r2SCAN run on Rh2Ge [Pnma], (100) surface, 5.4 Å film finished: calculated band gap = 0.00 eV
HISS run on YbAg₂Si₂ [I4/mmm], (100) face, 4.1 Å film finished: calculated band gap = 0.00 eV
rVV10 run on cobaltic chloride (CoCl₃) [P3̄1m], two-dimensional (2D) nanosheet, 2 layers finished: calculated band gap = 1.05 eV
PBEsol run on Cs₂HgClBr₃ [Immm], (100) face, 10.9 Å film finished: calculated band gap = 1.40 eV
HSE06 run on calcium aluminum silicon nitride (CaAlSiN₃) [P2₁], (100) face, 9.8 Å film finished: calculated band gap = 3.30 eV [measured: bulk CaAlSiN3 (alloy, Cmc21): band gap 5.0 eV]
HSE06 run on TiTaO₄ [P2/c] (remark: doubtful) finished: calculated band gap = 1.59 eV
evGW0@r2SCAN run on ScInGaAlO₆ [R3] finished: calculated band gap = 4.80 eV
PBEsol run on Cs₃RbTe₂Cl₈Br₄ [P4̄m2] finished: calculated band gap = 2.13 eV
HSE06 run on Ti₂InN, film with its surfaces parallel to the (112̄0) planes, about 9 Å thick (on the ordered crystal's own axes), with Ga for the outermost In finished: calculated band gap = 0.00 eV
HISS run on potassium tin tribromide (KSnBr₃) [Cmcm], (100) face, 4.3 Å film finished: calculated band gap = 3.37 eV
HSE06 run on RbBiH [P-1] (remark: doubtful: the k-points may have missed a band edge, or a crossing of bands) finished: calculated band gap = 0.34 eV
HSE06+D3(BJ) run on ScSbSe₃ [Cm] finished: calculated band gap = 1.28 eV
PBEsol run on NiPbF₆ [R3̄], (101̄0) face, 4.5 Å film finished: calculated band gap = 0.44 eV
HSE06 run on PdNi₂P [Cmcm], (010) face, 8.3 Å film finished: calculated band gap = 0.00 eV
HSE06 run on V₃Au₂ [I4/mmm], (110) face, 8.6 Å film finished: calculated band gap = 0.00 eV
GFN1-xTB (tight binding) run on Ag2ZnBr4 [P-42m] finished: calculated band gap = 3.14 eV